Simulation summary

laffittite (HgAgAsS3), -1.5% isotropic strain within the (001) plane; LDA; theoretical Eg^dir: 1.207 eV [experiment: unstrained HgAgAsS3 (Cc): band gap = 1.9 eV (powder)]
HfZrSiGeTe8, sheet, -1% uniaxial strain along a shortest lattice vector; HSE06@PBE; theoretical Eg^dir: 1.299 eV